Computed values

Compound	Symmetry	System	Method	Remark	Result	expt.
ordered Si0.5Ge0.5	#186	-	DFT (PBEsol)	-	volume per atom 21 Å³/atom	-
CuAlCr4S8	#216	+1.5% biaxial strain in the (001) plane	DFT (LDA)	-	maximum local spin moment 2.661 μ_B	unstrained CuAlCr4S8 (F-43m): ordered moment 2.2 μB (for Cr, 2 K, powder neutron diffraction)
Y2In2AlGaN6	#6	-	MACE-MPA-0+D3(BJ) (machine-learned potential)	-	volume per atom 12 Å³/atom	-
WMoO6	P4mm	-0.8% uniaxial strain along [100]	MACE-MPA-0 (machine-learned potential)	-	volume per atom 15 Å³/atom	-
Pd9In2Sn	#164	-	WC	-	volume per atom 16 Å³/atom	-
LaScAl2O6	#121	-	CHGNet 0.3.0 (machine-learned potential)	without LO-TO splitting	highest Γ-point phonon frequency 737 1/cm	-
PtNi2Si6	P-3m1	-	DFT (PBE)	-	mean density of states in a window of roughly ±0.2 eV centred on EF 0.300 states/eV per atom	-
ordered In0.5Al0.5Sb	#156	-	PET-OMat-S (machine-learned potential)	-	compression modulus 43 GPa	-
GaBN2	P-4m2	-	hybrid DFT (HSE06)	-	calculated Eg^dir 4.875 eV	-
cubic EuNbO3	-	-	DFT (PBEsol)	-	E_f -2.9 eV per atom	-
KO3Br	#160	-	DFT (PBE)	-	calculated energy band gap 3.9 eV	-
CdSnCl4	#12	-	WC	-	calculated energy band gap 2.8 eV	-
MoReTe4	#160	-	rev-vdW-DF2	-	volume per atom 26 Å³/atom	-
Zr2WMoS8	Pm	-	PBE+D3(BJ)	-	minimum first-shell distance around Zr 2.514 Å; longest Zr bond length in the first coordination shell 2.600 Å	-
WSeTe	-	2D slab, +1.2% biaxial strain in its plane	HSE06@PBE	-	calculated Eg^dir 1.560 eV	-
YLuO3	#156	-	DFT (PBE)	-	mh* (harmonic average over directions) 0.838 m_0; Voigt–Reuss–Hill shear modulus 40.37 GPa; aggregate Young's modulus Y (VRH) 110.9 GPa; second-order elastic constant C11 251.2 GPa; second-order elastic constant C12 144.5 GPa	-
In3AlP3As	#156	-0.75% uniaxial strain along [0001]	DFT (LDA)	-	calculated energy band gap 0.5 eV	-
Ag3Cu3Sn2	Pm	-	DFT (PBEsol)	-	E_f 0.0 eV per atom	-
NbMo3S4Se4	#6	-	PBE+D3(BJ)	-	mass density 6.067 g/cc; mean NN distance 2.449 Å; unit-cell edge length a 5.631 Å; b lattice parameter 3.255 Å; lattice parameter c 12.32 Å; cell angle beta (conventional cell) 91.06 degrees	-
V2CO	P-6m2	-	DFT (PBEsol)	-	calculated energy band gap 0.0 eV	-
GaAlO3	-	2D slab	DFT (PBE)	doubtful	ionization energy 8.3 eV	-
InBr	#63	+2% uniaxial strain along [100], other dimensions held	DFT (LDA)	without LO-TO splitting	highest Γ-point phonon frequency 109 1/cm	-
RuCo2NiSi8	C2/m	at 12 GPa	LDA (VWN)	-	mean density of states in a window of roughly ±0.4 eV centred on EF 0.332 states/eV per atom	-
SbFeO3	R3m	+1.5% uniaxial strain along [0001], other dimensions held	DFT (r2SCAN)	-	electron effective mass m* 2.94 m_0	-